Computed values

compound; symmetry; case; functional; cell volume per atom [Å³/atom]; measured
tetragonal ordered Ta0.5Nb0.5C; P4/mmm; +1.5% uniaxial strain along [110]; TPSS; 11; -
CuAu-ordered InGaSb2; P-4m2; -; PBE; 33; -
trigonal ordered Hg0.5Zn0.5Se; P3m1; +2% biaxial strain in the (0001) plane; r2SCAN; 27; -
monoclinic V3WSeTe7; Pm; +1% biaxial strain in the (001) plane; rev-vdW-DF2; 24; -
monoclinic Mo3NbTa; Cm; +2% uniaxial strain along [010]; PET-MAD-S 1.6 (machine-learned potential); 17; -
HfZrSi2; P21/c; -; PBEsol; 17; -
triclinic Na5H7Se4O18; P-1; +2.4% biaxial strain in the (010) plane; PBEsol; 12; unstrained Na5H7Se4O18 (P-1): volume = 11.94 Å³/atom (diffraction)
orthorhombic MoTa; Cmmm; +0.8% biaxial strain in the (001) plane; optB88-vdW; 17; -
rhombohedral ordered ZnS0.8Se0.2; R3m; -; PBE; 21; -
Ba2GaTaO6; P4/mmm; -1.2% biaxial strain in the (100) plane; PBEsol; 13; -
tetragonal BAlN2; P-4m2; -; PBEsol; 8; -
TiO2-II; Pbcn; -0.5% biaxial strain in the (010) plane; GFN1-xTB (tight binding); 9; unstrained TiO2 (P42/mnm): volume = 10.40 Å³/atom (diffraction)